First-principles data

Formula & Symmetry & Case & lab value & Functional & Remark & Ionization energy [eV] \\
\hline
(1 1 0)-oriented Cl$_{2}$FRb surface & P4/mmm & 14.0 Å film & - & DFT-HSE06 & - & 7.26 \\
(1 0 0)-oriented PbSe$_{5}$Sr$_{4}$ surface & I4/m & 14.7 Å film & - & HISS+SOC & - & 4.73 \\
MgZn2O3 & Pmn21 & (010) surface, 9.6 Å film & - & DFT (LDA) & - & 5.34 \\
Hf$_{2}$S$_{3}$Te & C2/m & freestanding sheet, 1 layer & - & rev-vdW-DF2 & doubtful & 5.32 \\
(1 1 0)-oriented Cl$_{6}$Cs$_{2}$InK surface & Fm-3m & 7.7 Å film & - & PBEsol+D3(BJ) & - & 6.32 \\
(1 0 0)-oriented Pb$_{2}$SSe surface & P4/nmm & 13.0 Å film & - & r2SCAN+SOC & - & 4.70 \\
antimony triselenide (Sb$_{2}$Se$_{3}$) & P2$_{1}$/m & (0 1 0) slab, 8.0 Å film & Sb2Se3 (orthorhombic, Pbnm setting, Pnma): ionisation energy 5.13 eV ((100) face, XPS valence band edge and secondary electron cut-off) & DFT-r2SCAN & - & 5.38 \\
(11-20)-oriented Br$_{6}$Li$_{2}$RbSb surface & R-3 & 10.3 Å film & - & EV93 & - & 6.14 \\
BeP2 & P21/c & (001) surface, 10.3 Å film & - & PBEsol+D3(BJ) & - & 5.27 \\
(1 1 0)-oriented AsO$_{4}$Pd surface & I4$_{1}$md & 9.2 Å film & - & DFT-PBEsol & - & 7.11 \\
C$_{2}$N$_{2}$H$_{5}$Cl & Cmc2$_{1}$ & freestanding sheet, 1 layer & - & TASK & doubtful & 7.89 \\
BiVO4 & C2 & (100) surface, 6.3 Å film & - & AM05 & - & 7.54 \\
copper(I) oxide (Cu$_{2}$O) & P4$_{3}$2$_{1}$2 & (1 0 0) slab, 3.7 Å film & Cu2O (Pn-3m): ionisation energy 5.15 eV (photoemission threshold) & HISS & doubtful: a label or description may not fit the structure that was computed & 6.50 \\
molybdenum(VI) dichloride dioxide (MoO$_{2}$Cl$_{2}$) & - & freestanding sheet & - & DFT-HSE06 & - & 9.05 \\
lead dioxide (PbO$_{2}$) & Pnma & (0 0 1) slab, 8.5 Å film & - & AM05 & doubtful: the cells may differ in a second way, such as a distortion that only some of them made, so their differences needn't come from the stated change & 7.76 \\
K2BeO2 & P21/c & (010) surface, 5.7 Å film & - & DFT-PBEsol & - & 2.63 \\
Lu2MoO6 & I-42m & (101) surface, 11.6 Å film & - & HISS & - & 8.14 \\
(1 0 0)-oriented AgMgRbTe$_{2}$ surface & I-4m2 & 6.7 Å film & - & DFT (LDA) & - & 3.93 \\
(1 0 0)-oriented Al$_{2}$As$_{4}$In$_{3}$P surface & Imm2 & 4.1 Å film & - & DFT (LDA) & - & 5.39 \\
Ga$_{5}$InSe$_{5}$Te & - & neutral indium on the gallium site (site 1 of 5) in a sheet, 36-atom cell & - & HISS & doubtful & 6.27 \\
(1 0 1)-oriented Br$_{4}$CoCu$_{2}$ surface & I-42m & 9.9 Å film & - & DFT-PBEsol & - & 5.39 \\
KRhSe2 & R3m & (11-20) surface, 5.7 Å film & - & DFT-HSE06 & - & 3.92 \\
Cs3Rb2I5 & C2/m & (100) surface, 15.3 Å film & - & HISS & - & 5.84 \\
(0 1 0)-oriented GeHfN$_{2}$O surface & Cc & 6.2 Å film & - & DFT-HSE06 & doubtful: the cells may differ in a second way, such as a distortion that only some of them made, so their differences needn't come from the stated change & 6.29 \\
HfS$_{2}$Se$_{4}$Sn$_{2}$ & C2/m & freestanding sheet, 1 layer & - & r2SCAN+D3(BJ) & - & 6.21 \\
(11-20)-oriented Cl$_{6}$LiRbSn surface & P312 & 13.0 Å film & - & DFT-PBEsol & - & 6.52 \\
(1 0 0)-oriented MgSe$_{2}$Zn surface & Pmn2$_{1}$ & 8.2 Å film & - & HLE17 & - & 7.47 \\
VOBr2 & Immm & sheet, 1 layer & - & TM & - & 6.37 \\
(11-20)-oriented BrF$_{2}$Rb surface & R-3m & 4.6 Å film & - & r2SCAN+D3(BJ) & - & 6.76 \\
Hf3BSe3 & P21/m & (010) surface, 3.6 Å film & - & DFT-HSE06 & - & 4.22 \\
CaPb2O2Cl2 & C2/m & sheet, 2 layers & - & DFT-HSE06 & - & 6.67 \\
Si2CSn & Fmm2 & (100) surface, 5.5 Å film & - & DFT-r2SCAN & - & 4.92 \\